Calculated properties

ZnMoF₆(112̄0) (R3̄, no. 148), 5.2 Å thick film by HSE12s -> maximum local spin moment 1.204 μ_B
Cs2VF4 (I4/mmm), (100) surface, 8.5 Å film by r²SCAN (remark: not the ground state) -> maximum local spin moment 2.410 μ_B
HfPt₄Ni₃ (C2/m, no. 12) by PBEsol -> maximum local spin moment 0.413 μ_B
Cs₂CdNiF₆ (Fm3̄m, no. 225) by AM05 (remark: not the ground state) -> maximum local spin moment 1.634 μ_B
Cs₄RhO₄ (I4/m, no. 87) by r2SCAN+rVV10 (remark: not the ground state) -> maximum local spin moment 1.469 μ_B
CuMnBr₆ (C2/m, no. 12) by HSE06 -> maximum local spin moment 3.616 μ_B
Ni₂PtF₈, (001) slab, thickness ≈ 8 Å, indices referred to the ordered cell by EV93 (remark: not the ground state) -> maximum local spin moment 1.682 μ_B
CoPt₃(111) (Pm3̄m, no. 221), 11.1 Å thick film by r²SCAN -> maximum local spin moment 2.309 μ_B
LaCrP₂O₈ (P3̄, no. 147) by PBEsol+U -> maximum local spin moment 2.952 μ_B
Sb2Se2Te (R-3m), Ni substituting for Sb, 1 in 26 by RS-DDH -> maximum local spin moment 1.375 μ_B
HoCsSe₂ (R3̄m, no. 166) by HSE06 -> maximum local spin moment 3.950 μ_B
Rb₂PdSSe (Imm2, no. 44), neutral Pd vacancy (VPd), supercell size: 35 atoms by mTASK -> maximum local spin moment 0.306 μ_B
CsVSe₂(001) (C2/c, no. 15), 8.0 Å thick film by LDA -> maximum local spin moment 2.327 μ_B
MgCr2O4 (Cmcm) by r²SCAN (remark: not the ground state) -> maximum local spin moment 2.552 μ_B; vs measured: MgCr2O4 (I41/amd): ordered moment 2.08 μB (for Cr, neutron diffraction)
Cr₄BiSe₈ (R3̄m, no. 166) by HSE06 -> maximum local spin moment 3.191 μ_B
LaCoAs2 (C2/m), Cu substituting for Co, 1 in 8 by r²SCAN -> maximum local spin moment 1.292 μ_B